According to PET-MAD-S 1.6 (machine-learned potential), N6 Sc5 Y1 in C2/m has a G_VRH of 154.8 GPa, an E_VRH of 362.1 GPa, a νH of 0.169, a polycrystalline P-wave velocity of 9.152 km/s, a transverse wave speed cT in a polycrystalline solid of 5.775 km/s and a Debye characteristic temperature from elastic data of 829.8 K.
In experiments on FePt (P4/mmm), the volume is 13.70 Å³/atom (diffraction). At the MEAM (force field) level, L10 iron platinum in P4/mmm shows an average volume per atom of 13 Å³/atom.
At the LDA level, a two-dimensional (2D) nanosheet of BiTeI (bismuth telluroiodide) in P3m1 (thickness of 3 layers) shows a cleaving energy of 0.2 J m⁻².
At the rev-vdW-DF2 level, a two-dimensional (2D) nanosheet of O2 Pt1 Zn1 in P4/nmm (thickness of 3 layers) (remark: doubtful) shows an orientationally averaged effective hole mass (harmonic average) of 1.389 m0.
In experiments on SnSe (alpha phase, Pnma), the band gap is 1.4 eV (few layers, film, 6 layers, 4.2 K, scanning tunneling spectroscopy). At the HSE06@PBE level, a two-dimensional (2D) nanosheet of α-tin selenide (thickness of 3 layers) (remark: doubtful) shows a computed energy gap of 1.2 eV.
According to revTPSS, Cs2 Se3 in Cmc2₁ (remark: doubtful: it includes the strain energy of another functional's geometry) has a formation enthalpy of -0.9 eV atom⁻¹.
Experimentally, CdS (F-43m) has a band gap of 2.42 eV (sphalerite, 298 K). At the HSE06@PBE level, hawleyite (cadmium sulfide) shows a computed largest eigenvalue gap in the neighborhood of the Fermi level of 2.035 eV and a computed ε(lowest unoccupied) − ε(highest occupied) of 2.035 eV.
At the r²SCAN level, the (1 0 0) Al2 Co1 Ni1 surface in Pmma (d_slab = 8.1 Å) (remark: doubtful: it includes the strain energy of another functional's geometry) shows a surface energy of 2.0 J m⁻².
According to revPBE, Ba1 La1 O6 P1 Pb1 in F4̄3m has a computed energy gap of 2.7 eV.
At the PET-OMat-S (machine-learned potential) level, a neutral vacant Na site in Cu2 Na2 O6 Te1 in C2/m (33 atoms per supercell, pure elements as reference) shows a defect formation energy of 3.1 eV.
According to PW91, a (111) surface slab of Ir₂P (diiridium phosphide) (≈10-Å-thick layer) has a DOS near EF (about ±0.2 eV) of 0.338 states/eV per atom.
According to PBEsol, a neutral Sc vacancy (site 1 of 2) in Y2Sc3InN6 in C2/m (24-atom cell, from the pure elements) (remark: doubtful) has a defect formation energy of 9.6 eV.
According to PBE+D4, the (11-20) surface of Al2PAs in P3m1 (7.8 Å film) has a computed energy gap of 1.8 eV.
According to PBE+D3(BJ), a neutral Se vacancy (site 3 of 3) in Nb2SSe3 in P3m1 (24-atom cell) (remark: doubtful) has a DOS near EF (about ±0.4 eV) of 0.581 states/eV per atom.
According to r2SCAN+rVV10, Al incorporated on the Sn sublattice (site 5 of 6) in Ge3 Si5 Sn6 in P1 (1 of 12 replaced) (remark: doubtful: it includes the strain energy of another functional's geometry) has a substitution energy E_sub of 0.0 eV.
According to PBEsol, the (0 1 0) Al4 Ta1 Ti1 surface in Amm2 (d_slab = 3.9 Å) has a work function φ of 4.2 eV.
According to PBE, the (112̄0) Al1 As1 In2 P2 surface in P3m1 (d_slab = 6.2 Å) has a mean nearest-neighbour (NN) spacing of 2.477 Å, a slab thickness between the outermost nuclei of 4.960 Å and a smallest interatomic separation of 2.331 Å.
According to AM05, the (0 1 0) Ni1 Pt1 Si2 surface in Pmc2₁ (d_slab = 11.6 Å) (remark: doubtful: it includes the strain energy of another functional's geometry) has a surface energy of 2.4 J m⁻².
According to r²SCAN, the (1 0 0) Al3 Ni2 Ru1 surface in Cmmm (d_slab = 6.1 Å) has a work function φ of 4.8 eV.
At the PBE level, Ga substituting for Au in AuBe in P213 (1 in 16) shows a DOS near EF (about ±0.4 eV) of 0.153 states/eV per atom.
At the r²SCAN level, the (0 0 1) Ge2 Ni1 Ru1 surface in P2₁/m (d_slab = 18.9 Å) (remark: doubtful: it includes the strain energy of another functional's geometry) shows a surface energy of 1.7 J m⁻².
At the PBEsol level, the (10-10) surface of w-BN in P63mc (4.4 Å film) shows a surface energy of 0.3 J m⁻².
According to PBE, a two-dimensional (2D) nanosheet of Mo1 Re1 S4 Se4 W2 (remark: doubtful: it includes the strain energy of another functional's geometry) has a formation enthalpy of -0.6 eV atom⁻¹.
At the MACE-MPA-0 (machine-learned potential) level, C incorporated on the N sublattice (site 6 of 6) in ordered Ga₀.₅Al₀.₅N in Pm (1 of 12 replaced) shows a substitution energy E_sub of 2.6 eV.